Calculated properties

| compound | space group | case | method | volume [Å3/atom] | experimental value |
|---|---|---|---|---|---|
| rock-salt CdTe | Fm-3m | - | vdW-DF-cx | 28 | CdTe (F-43m): volume 34.01 Å³/atom (diffraction) |
| ordered Si0.5Ge0.25Sn0.25 | Pm, monoclinic | +4.5% isotropic strain within the (010) plane | GFN1-xTB (tight binding) | 25 | - |
| hexagonal close-packed Zr | - | - | DFT (PBE) | 23 | volume 23.28 Å³/atom (diffraction) |
| ordered CuIn0.5Al0.5Se2 | I-4, tetragonal | - | DFT-LDA | 22 | - |
| Rb2AgBiCl6 | P4/mmm | at 8 GPa | PET-MAD-S 1.6 (machine-learned potential) | 26 | - |
| NaLuO2 | R-3m, rhombohedral | - | DFT (PBE) | 14 | - |
| Fe8Co7Ni | P4/mmm, tetragonal | - | DFT (PBE) | 11 | - |
| TiWN2 | R-3m, rhombohedral | under an applied pressure of 4.5 GPa | PET-OMAD-S (machine-learned potential) | 9 | - |
| ordered PtGe0.4Si0.6 | P4/mmm, tetragonal | - | r2SCAN meta-GGA | 15 | - |
| ordered Ge0.5SiSn0.5C | Imm2, orthorhombic | under an applied pressure of 6 GPa | LAK | 15 | - |
| Ti4MoAl3 | Cm | -3% biaxial strain in the (100) plane | DFT (PBEsol) | 15 | - |
| ordered Ta0.5Nb0.5Si | R-3m, rhombohedral | under an applied pressure of 5 GPa | PET-MAD-S 1.6 (machine-learned potential) | 16 | - |